formula	symmetry	experimental value	functional	remark	result
Sr2GeO4	I4/mmm	-	HSE06	-	calculated smallest direct gap 5.06 eV; calculated energy gap including spin-orbit interaction 4.65 eV
ScGaHfSe4	P2_1/m	-	HSE06	-	calculated smallest direct gap 0.64 eV; calculated energy gap including spin-orbit interaction 0.61 eV
Gd2Mg3Si3O12	I4_1/acd	-	HSE06	-	calculated smallest direct gap 5.88 eV
GeSi4Cl2	P-3m1	-	HSE06	-	calculated smallest direct gap 1.20 eV; calculated energy gap including spin-orbit interaction 1.08 eV
rhombohedral Sb2Te3	R-3m	-	r²SCAN+D4	-	calculated smallest direct gap 0.36 eV
MgAl2O4	P3m1	-	HSE06	-	calculated smallest direct gap 6.01 eV
Ti3Nb2WO14	P2_1/m	-	HSE06	-	calculated smallest direct gap 3.55 eV; calculated energy gap including spin-orbit interaction 2.69 eV
LiCa3AlAs2S2	P2/m	-	HSE06	-	calculated smallest direct gap 1.72 eV
Os4GeSi5	P21212	-	r2SCAN	-	calculated smallest direct gap 1.10 eV
Mg3ZnTe4	P-43m	-	HSE06	-	calculated smallest direct gap 2.82 eV; calculated energy gap including spin-orbit interaction 2.53 eV
Li3Ta8Ir8Al3Sn5	Pmm2	-	r2SCAN	-	calculated smallest direct gap 1.32 eV
LaTa7O19	P-6c2	-	HSE06	-	calculated smallest direct gap 4.72 eV
CsAg4I5	P2_13	-	HSE06	-	calculated smallest direct gap 2.95 eV
pure-silica chabazite (SiO2)	R-3m	SiO2 (P42/mnm): optical gap = 8.75 eV (single crystal, 290 K, optical absorption threshold)	HSE06	-	calculated smallest direct gap 7.56 eV
Cs3WAsSe3	Pnma	-	HSE06	-	calculated smallest direct gap 2.13 eV; calculated energy gap including spin-orbit interaction 2.03 eV
Ca4Ta2O9	P2_1/c	-	HSE06	-	calculated smallest direct gap 5.59 eV
BaTiO2(O2)	P4bm	-	HSE06	-	calculated smallest direct gap 4.26 eV; calculated energy gap including spin-orbit interaction 4.26 eV
CdGa2SiP4	Pmn21	-	HSE06	-	calculated smallest direct gap 2.17 eV; calculated energy gap including spin-orbit interaction 2.16 eV
Ga(OH)2F	P21/c	-	HSE06	-	calculated smallest direct gap 6.17 eV
MgAs2	I4_122	-	r2SCAN	-	calculated smallest direct gap 1.18 eV
Ba2CuScO3Te	P4/nmm	-	r²SCAN+rVV10	-	calculated smallest direct gap 1.43 eV
Na5TlCo2Hf2V6O24	C2	-	HSE06	-	calculated smallest direct gap 3.64 eV
RbTaMoSeS3	Pmm2	-	HSE06	-	calculated smallest direct gap 1.30 eV; calculated energy gap including spin-orbit interaction 1.17 eV
Al4C3	R-3c	-	HSE06	-	calculated smallest direct gap 1.28 eV
BaCu2SiTe2Se2	P3_121	-	HSE06	-	calculated smallest direct gap 2.20 eV
CuHg2GaTe4	I-42m	-	HSE06	-	calculated smallest direct gap 0.59 eV
Tl3TaTe4	Pnma	-	HSE06	-	calculated smallest direct gap 1.88 eV
Dy5Ga3O12	Ia-3d	-	HSE06	4f levels left out	calculated smallest direct gap 4.95 eV
Cs2PtGeO4	P4_2/n	-	HSEsol	-	calculated smallest direct gap 0.76 eV; density 5.50 g/cm³; formation energy ΔEcp relative to the most competing phases 48 meV per atom
ilmenite-type MgSnO3	-	-	HSE06	-	calculated smallest direct gap 4.76 eV
GeAs4S8	F-43m	-	HSE06	-	calculated smallest direct gap 2.07 eV
Be3Al2Si6O18 beryl	-	band gap = 8.9 eV (single crystal, 300 K, estimate from VUV reflection and luminescence excitation spectra)	HSE06	-	calculated smallest direct gap 7.33 eV